Computed values

With HSE06@PBE, we obtain for a neutral oxygen vacancy (V_O) (next to 2 Sb) in TaSbO5 (#38) (28-site supercell) a theoretical widest gap near the Fermi level of 2.427 eV and a theoretical gap between filled and empty levels of 2.427 eV.
With DFT (PBEsol), we obtain for the (11-20) surface of GaAlN2 (P3m1) (6.3 Å film) a surface energy of 2.11 J/m².
Calculations on a (100)-oriented surface of ordered In0.5Ga0.5P (#31) (6.0-Å-thick slab) with MACE-MPA-0+D3(BJ) (machine-learned potential) yield a surface energy of 0.77 J/m².
Calculations on ordered Cs0.25Rb0.75Au (#123) with DFT-LDA yield a theoretical gap between filled and empty levels of 0.000 eV.
With DFT (PBE), we obtain for PbGeCl4 (#31) a density of 3.572 g/cm³, a mean distance to the nearest neighbour of 2.643 Å, a lattice constant a of 4.135 Å, a lattice constant b of 7.705 Å and a mean distance from Ge to its 7 nearest neighbours of 2.991 Å.
With DFT (PBE), we obtain for a lead-for-aluminum substitution (Pb_Al) in MoAlB MAB phase (#63) (1 of 10 replaced) a density of states within about 0.4 eV of the Fermi level of 0.253 states/eV per atom.
With DFT (PBEsol), we obtain for a neutral titanium vacancy (V_Ti) in rutile (titania) (24-atom cell, O-rich growth conditions) a formation energy of 5.86 eV.
With DFT (PBE), we obtain for GaGe8Si3 (#1) (intermediate pair configuration) a lattice constant a of 8.010 Å, a lattice constant b of 8.026 Å, a lattice constant c of 10.72 Å and a shortest distance between the two Ga atoms of 3.896 Å.
With DFT (PBEsol), we obtain for a neutral tantalum vacancy (Vac_Ta) in C15 TaV2 (#227) (24-site supercell) a mean outward shift of the defect site's first shell of neighbours of 0.037 Å and a largest shift of a host atom of 0.071 Å.
With HSE06 hybrid DFT, we obtain for an isolated sheet of ordered Hf0.5Zr0.5Se2 (#12) (2L) an ionization energy of 5.94 eV.
With MACE-MPA-0 (machine-learned potential), we obtain for a neutral Ga vacancy (4-fold site) in Ga2NAs (P3m1) (36-atom cell, from the pure elements) a formation energy of 0.97 eV.
Calculations on a selenium-for-chlorine substitution (Se_Cl) in Ac2O2BrCl (#99) (1 of 4 replaced) with DFT-LDA yield a net spin moment of the cell of 1 μB and a largest spin moment on one atom of 0.388 μB.
Calculations on the neutral hydrogen interstitial (H_i) in boron nitride (#187) (36-atom cell, B-rich growth conditions) with PET-OMat-S (machine-learned potential) (remark: doubtful: it includes the strain energy of another functional's geometry) yield a formation energy of 1.83 eV.
With DFT (PBE), we obtain for CdSnTe3 (#160) a lattice constant a of 4.394 Å and a lattice constant c of 27.70 Å.
With DFT (PBE), we obtain for a neutral molybdenum vacancy (V_Mo) in ordered W0.5Mo0.5N (#194) (32-site supercell) a density of states within about 0.4 eV of the Fermi level of 0.373 states/eV per atom.
With DFT (PBEsol), we obtain for a neutral Ti vacancy in gamma-TiAl (P4/mmm) (32-atom cell) a density of states within about 0.4 eV of the Fermi level of 0.923 states/eV per atom.
With DFT (PBE), we obtain for a sheet of WMoS2Se2 (Pm) (2 layers) an electron affinity of 3.89 eV.
With DFT (PBE), we obtain for a neutral zinc vacancy (V_Zn) (next to 1 S and 3 Se) in Cd3Zn3S4Se2 (#156) (36-site supercell) a mean outward shift of the defect site's first shell of neighbours of -0.039 Å and a largest shift of a host atom of 0.126 Å.
With DFT (PBEsol), we obtain for a film, in (001) orientation, of trititanium pentoxide (approximately 10 Å thick, with W on the outermost Ti sites) a mean distance to the nearest neighbour of 1.881 Å, a height between the outermost atoms of 8.541 Å and a distance from a replaced site to the nearest atom of the rest of the film of 1.808 Å.
Calculations on MnFePdSi (F-43m) with DFT (PBEsol) yield a bulk modulus of 212 GPa.
With PBE+D3(BJ), we obtain for an indium-for-gallium substitution (In_Ga) (site 1 of 4) in Ga4TeSe2S (#156) (1 of 16 replaced) a lattice constant a of 3.835 Å, a lattice constant c of 15.99 Å, a mean distance from the doped site to its 4 nearest neighbours of 2.707 Å and a change in volume per atom of 1.045 %.
Calculations on the (010) surface of Pt2GeSi (Pmc21) (12.2 Å film) with PET-OMat-S (machine-learned potential) yield a surface energy of 1.49 J/m².
With DFT (PBE), we obtain for a neutral copper vacancy (V_Cu) in NiCuAl2 (#123) (32-site supercell) a density of states within about 0.4 eV of the Fermi level of 0.267 states/eV per atom.
With DFT (PBE), we obtain for the (010) surface of Cu2InAlO4 (C2/m) (6.1 Å film) (remark: doubtful: it includes the strain energy of another functional's geometry) a surface energy of 0.73 J/m².
With PET-MAD-S 1.6 (machine-learned potential), we obtain for a (11-20)-oriented surface of In3Al2As2Sb3 (#160) (6.7-Å-thick slab) a surface energy of 0.55 J/m².
Calculations on a neutral carbon vacancy (V_C) (site 2 of 4) in Ti3Ta3Al2C4 (#156) (48-atom cell, μ_i = μ_i(pure element)) with DFT (PBEsol) yield a formation energy of 2.67 eV.
With PET-OMAD-S+D3(BJ) (machine-learned potential), we obtain for Sn2Ge2S7Se (#156) a bulk modulus of 47 GPa.
Calculations on W3S4Se2 (#8) with PBE+D3(BJ) yield a bulk modulus of 62 GPa.
With DFT (PBEsol), we obtain for Hf3Ge2 (#127) a formation energy of -0.77 eV per atom.
Calculations on an isolated sheet of rhombohedral germanium monoselenide (#160) (5L) with rSCAN (remark: doubtful) yield a work function of 5.32 eV. Measurements on GeSe (Pnma) find a work function of 5.27 eV (photoemission).
Calculations on the (11-20) surface of wurtzite CdO (P63mc) (5.5 Å film) with r2SCAN+rVV10 yield an electron affinity of 4.80 eV.
With r2SCAN meta-GGA, we obtain for a neutral Li interstitial in Ga6N5P (P3m1) (36-atom cell, from the pure elements) a formation energy of 1.31 eV.